Calculated properties

We ran r²SCAN+rVV10 on K2Ge(OH)6 (space group R-3, #148) and found that its bulk modulus K is 43 GPa.
When Ti3ON3 (space group I-43m, #217) is calculated with r²SCAN, the E_form is -2.08 eV atom⁻¹.
We ran r²SCAN on the (001) surface of Cu3Al (space group Pmmn) and found that its electron work function is 4.76 eV.
When the (101) surface of CaMn2F6 (space group P42/mnm) is calculated with r²SCAN+U, the surface energy per unit area is 0.64 J/m2.
We ran HSE06 on CuCr2O4 (space group I41/amd, #141) and found that its mean atomic volume is 10.2 Å^3/atom. As measured, it has a volume of 10.10 Å³/atom (293 K, diffraction).
We ran r²SCAN on KTl2ScF6 (space group Fm-3m, #225) and found that its E_form is -3.08 eV atom⁻¹.
When the (210) face of double perovskite Ba2MgMoO6 is calculated with r²SCAN, the surface energy per unit area is 1.18 J/m2.
When CdPtTeO6 (space group P-31c, #163) is calculated with HSE06, the calculated bandgap energy is 3.30 eV.
When marokite-type Mn3O4 is calculated with r²SCAN, the E_form is -2.04 eV atom⁻¹. As measured, Mn3O4 (I41/amd) has a formation enthalpy of -1387 kJ/mol, or -2.054 eV/atom (298 K).
We ran r²SCAN on Sr2Rh (space group Fm-3m, #225) and found that its E_form is -0.11 eV atom⁻¹.
We ran r²SCAN on Hf20Si12B (space group P2/m, #10) and found that its modulus of rigidity is 97 GPa and its tensile modulus is 240 GPa.
When BiCoO3 (space group Pnma) is calculated with r²SCAN+U, the spin-spiral stabilization energy relative to the most stable collinear configuration is 0.0 meV per magnetic atom, the proportion of the spin-twist energy penalty cancelled by competing interactions is 20 %, the angular deviation δθ from collinearity for the nearest twisted spin pair in the magnetic spiral is 0.00 ° and the spin-spiral rotation angle per unit length is 0 ° per nm.
We ran HSE06 on Sr3In(BO3)3 (space group R-3) and found that its calculated minimum direct energy gap is 5.77 eV and its calculated E_gap with SO coupling is 5.63 eV.
We ran r²SCAN on HfTaBeSi (space group P21/m, #11) and found that its bulk modulus K is 179 GPa.
We ran r²SCAN on HfTa5Mo6 (space group Immm, #71) and found that its E_form is -0.15 eV atom⁻¹.
When SrAu3Ge (space group P4/nmm, #129) is calculated with r²SCAN, the mean atomic volume is 22.1 Å^3/atom. In the lab, it shows a volume of 21.52 Å³/atom (110 K, diffraction).
We ran r²SCAN on ScCo4Ge6 (space group I-42m, #121) and found that its E_form is -0.24 eV atom⁻¹.
When Cu2InGaTe4 (space group I-4, #82) is calculated with AMSET (on r²SCAN's bands), the electron mobility in the cell is 3313.6 cm²/(V s) and the hole mobility in the cell is 196.0 cm²/(V s).
When wurtzite-stannite Cu2MnGeS4 is calculated with HSE06, the net spin moment is 0.00 μB/atom.
We ran r²SCAN on NiRhAs (space group P4/nmm, #129) and found that its E_form is -0.43 eV atom⁻¹.
When Ti3NiAl2C (space group Fd-3m, #227) is calculated with PBEsol+DMFT at 600 K with a fixed double counting, the magnetic-ion share of the DMFT DOS at the gap edge where that share is smaller (0 if gapless or if a wide band sets the gap) is 0.00 %.
When thortveitite-type Mn2P2O7 is calculated with r²SCAN+U, the modulus of rigidity is 53 GPa and the tensile modulus is 139 GPa.
We ran r²SCAN on hilgardite-1A (Ca2B5O9Cl·H2O) (space group P1) and found that its modulus of rigidity is 52 GPa and its tensile modulus is 130 GPa.
When CuFeO(PO4) (space group Pnma, #62) is calculated with r²SCAN+U, the mean atomic volume is 10.8 Å^3/atom. When it is measured, the volume is 10.77 Å³/atom (diffraction).
We ran r²SCAN on BaMg2O3 (space group C2/m, #12) and found that its mean atomic volume is 15.8 Å^3/atom.
We ran r²SCAN on Mn3Pd12Cd (space group P4/mmm) and found that its bulk modulus K is 160 GPa.
We ran r²SCAN on the (111) face of K2NaAlO3 (space group Cmme, #67) and found that its IP is 2.51 eV.
When Sr2Sc2(B2O5)(BO3)2 (space group P-1, #2) is calculated with r²SCAN, the modulus of rigidity is 53 GPa and the tensile modulus is 137 GPa.
When Sc3Co2Si3 (space group Cmcm) is calculated with r²SCAN, the bulk modulus K is 126 GPa.
When Ti2MnRh (space group Fm-3m) (double counting: fixed, bands: pbesol, kelvin: 600) is calculated with PBEsol+DMFT at 600 K with a fixed double counting, paramagnetic, the paramagnetic DMFT band gap is 0.0 eV, the DMFT mass renormalization is 1.20, the Sommerfeld coefficient γ per formula unit from DMFT is 3.1 mJ/(mol K²), the largest long-time local moment (z component, paramagnetic DMFT) is 0.10 μB and the largest DMFT instantaneous on-site magnetic moment (z component) is 1.86 μB.
When Ti2ReB2 (space group P4/mbm, #127) is calculated with PBEsol, the calculated bandgap energy is 0.00 eV.
We ran r²SCAN on Y6FeSb2 (space group P-62m) and found that its E_form is -0.64 eV atom⁻¹.